formula, symmetry, case, method, result, expt.
Sr2Hf2SiCl5, Immm, -, MACE-MPA-0 (machine-learned potential), lowest optical-branch frequency at the BZ center (negative for an imaginary mode) -40.69 1/cm, -
Hf5MnSn3, P63/mcm, -, DFT-PBE, lattice parameter a 8.637 Å; c 5.783 Å, -
VSrKO4, Pnma, under biaxial strain of -1.5% in the (100) plane, PET-OMAD-S (machine-learned potential), volume per atom 14.8 A^3/atom, unstrained VSrKO4 (Pnma): volume = 15.30 Å³/atom (diffraction)
Pb3CGe2, P3m1, -, DFT (LDA), D(E) averaged from about 0.2 eV below to about 0.2 eV above E_F 0.221 states/eV per atom, -